First-principles data

When trigonal ScAlN2 (space group P3m1) (12 GPa) is calculated with PBE, the volume strain ε_V is -6.713 %.
We ran PBEsol+SOC on fluorite-type PtAl2 (biaxially strained by -2% in the (001) plane) and found that its calculated E_g is 0.0 eV. Experimentally, unstrained PtAl2 (Fm-3m) has a band gap of 0 eV (a metal, no gap).
When MgFeO3 (space group R-3) (+1% biaxial strain in the (0001) plane) is calculated with SevenNet-l3i5 (machine-learned potential), the E_strain is 1.452 meV per atom and the average in-plane normal stress (+ tensile, − compressive) is 2.262 GPa.
When a sheet of GaS is calculated with LDA (remark: without LO-TO splitting), the highest Γ-point phonon frequency is 371 cm-1.
We ran MS2 on 3C-SiC (biaxially strained by +1% in the (001) plane) and found that its V/N is 11 Å3/atom. In the lab, unstrained SiC (F-43m) shows a volume of 10.35 Å³/atom (diffraction).
When rhombohedral Al4P3As (space group R3m) (sheared by +4.5% between the [1-100] and [0001] axes) is calculated with PBE (remark: without LO-TO splitting), the highest Γ-point phonon frequency is 447 cm-1.
When cubic Na3ScF6 (space group Fm-3m) is calculated with SCAN, the V/N is 14 Å3/atom. In experiments on Na3ScF6 (P21/c), the volume is 13.20 Å³/atom (diffraction).
When monoclinic WMoTe4 (space group P21/m) is calculated with PBE+D3(BJ), the unit cell dimension a is 6.301 Å, the b-axis lattice constant is 3.482 Å, the unit cell dimension c is 13.42 Å, the mass density is 8.934 g/cm^3, the ⟨d_NN⟩ is 2.738 Å and the interaxial angle β in the conventional cell is 93.89 deg.
We ran PBE on α-NaOH (space group Cmcm) (started as P21/m) and found that its heat of formation is -1.3 eV per atom. As measured, NaOH (Cmcm) has a formation enthalpy of -425 kJ/mol (rhombic, 298 K).
We ran PBE on SrPbTi2O6 (space group Imm2) (+1.5% uniaxial strain along [001]) and found that its Γ-point frequency of the computational cell's topmost phonon branch is 788.4 cm-1, its E_strain is 0.911 meV per atom and its uniaxial normal stress (compression negative) is 1.541 GPa.
When trigonal ReWS2Se2 (space group P3m1) (6 GPa) is calculated with rev-vdW-DF2, the average DOS within approximately ±0.2 eV of the Fermi level is 0.406 states/eV per atom.
We ran PBE on Pt4SSe4Te3 (space group P3m1) (remark: doubtful: the average over energy may be far from the value at the Fermi level itself, and can even change the other way) and found that its average DOS within approximately ±0.4 eV of the Fermi level is 0.317 states/eV per atom.
When trigonal AgAuCuBi (space group P3m1) is calculated with AM05 (remark: doubtful: it includes the strain energy of another functional's geometry), the heat of formation is 0.3 eV per atom.
We ran RPBE on cubic BN and found that its m_e* is 0.38 m₀.
We ran LDA on orthorhombic IrHf2NbO8 (space group Cmm2) (under uniaxial strain of -2.4% in the [100] direction) and found that its V/N is 11 Å3/atom.
When monoclinic CdZn3Se2Te2 (space group Pm) (+2.4% biaxial (001) strain at constant perpendicular cell length) is calculated with PBEsol, the m_e* is 0.06 m₀.
When Ti4V3MoN4 (space group Pmm2) is calculated with LDA (remark: doubtful: it includes the strain energy of another functional's geometry), the heat of formation is -1.5 eV per atom.
We ran PET-MAD-S 1.6 (machine-learned potential) on AgCu2Al (space group Imm2) (-0.8% uniaxial strain along [001]) and found that its V/N is 14 Å3/atom.
When R-phase BiFeO3 (2.5 GPa) is calculated with mBJ, the largest local spin magnetic moment μ_spin is 4.005 μB. Experiment gives BiFeO3 (R3c) an ordered moment of 3.9 μB (for Fe, give or take 0.2, including the spin that spreads onto neighbouring oxygen, at 5 K, by inelastic neutron scattering, on a single crystal).
We ran PBE+D3(BJ) on TaTe2 (space group Cmce) (on the lattice of ReTe2) and found that its average DOS within approximately ±0.4 eV of the Fermi level is 0.598 states/eV per atom.
When 3R-MoSe2 (space group R3m) (biaxially strained by -1.5% in the (0001) plane) is calculated with PBE+D3(BJ) (remark: without LO-TO splitting), the highest Γ-point phonon frequency is 350 cm-1. As measured, MoSe2 (2H, P63/mmc) has a highest zone-centre phonon of 353 cm⁻¹ (few layers, film, 2 layers, 300 K, confocal Raman).
We ran PBEsol on L12 TaCo3 (space group Pm-3m) (remark: without LO-TO splitting) and found that its highest Γ-point phonon frequency is 270 cm-1.
When trigonal YSc2In3N6 (space group P3m1) (biaxially strained by +2% in the (0001) plane) is calculated with PBEsol (remark: doubtful), the m_e* is 0.53 m₀.
We ran rVV10 on Zr2SnMoTe8 (space group P2/m) (remark: not the ground state) and found that its magnetization M is 0.1 μ_B/atom.